DFT results

tetragonal CuFe$_2$O$_4$ (I4$_1$/amd, no. 141) by r²SCAN+U -> calculated energy band gap 0.0 eV
alpha-AgF$_2$ (Pbca, no. 61) by DFT-HSE06 -> calculated energy band gap 2.6 eV; vs lab value: band gap 2.2 eV (alpha-AgF2, ceramic, spectroscopic ellipsometry)
Ga2O3 (Pbcn) by DFT-HSE06 -> calculated energy band gap 4.3 eV; vs lab value: Ga2O3 (monoclinic, C2/m): band gap 4.9 eV
CuFeGaO$_4$ (C2/c, no. 15) by DFT-r2SCAN -> calculated energy band gap 0.8 eV
Ni$_2$CoO$_6$ (P$\bar{3}$1m, no. 162) by r²SCAN+rVV10 -> calculated energy band gap 0.6 eV
CsCu3O4 (P4/mmm) by DFT-HSE06 -> calculated energy band gap 2.3 eV
BaCN2 (I4/mcm) by DFT-HSE06 -> calculated energy band gap 3.8 eV
NaCo3S5 (Cmcm) by DFT-HSE06 -> calculated energy band gap 0.0 eV
RaSnSe$_2$S (Pnma, no. 62) by r²SCAN+rVV10 -> calculated energy band gap 0.8 eV
Mn$_4$P$_2$S (I$\bar{4}$m2, no. 119) by DFT-HSE06 -> calculated energy band gap 1.0 eV
HoHBr$_2$ (P6$_3$/mmc, no. 194) by DFT-HSE06 (remark: 4f levels left out) -> calculated energy band gap 4.6 eV
α-As$_2$Te$_3$ by DFT-HSE06 -> calculated energy band gap 0.8 eV; vs lab value: band gap 1.0 eV (298 K)
LuBiO$_4$ (C2/c, no. 15) by DFT-PBE -> calculated energy band gap 0.4 eV
CsCuCrF6 (P41) by DFT-r2SCAN -> calculated energy band gap 1.0 eV
CaZr(BO$_3$)$_2$ (R$\bar{3}$, no. 148) by DFT-PBE -> calculated energy band gap 4.4 eV
Ca$_2$Ge (Fm$\bar{3}$m, no. 225) by DFT-r2SCAN -> calculated energy band gap 0.8 eV
ordered Ba$_{0.5}$Sr$_{0.5}$S (R$\bar{3}$m, no. 166) by HSEsol -> calculated energy band gap 3.0 eV
YBr$_3$ (P6$_3$/mmc, no. 194) by DFT-HSE06 -> calculated energy band gap 4.3 eV
Na3BO3 (P63/m) by DFT-r2SCAN -> calculated energy band gap 3.3 eV
K2Ta3I9 (C2/m) by DFT-HSE06 -> calculated energy band gap 1.6 eV
Ba2NI (R-3m) by DFT-PBE -> calculated energy band gap 1.1 eV
LiSi$_2$Sb$_3$ (Imm2, no. 44) by HSEsol -> calculated energy band gap 0.0 eV
Cs$_2$KOsO$_6$ (C2/m, no. 12) by DFT-r2SCAN -> calculated energy band gap 0.6 eV
celestine (SrSO4) (Pnma) by DD-r²SCANH with spin-orbit coupling -> calculated energy band gap 10.4 eV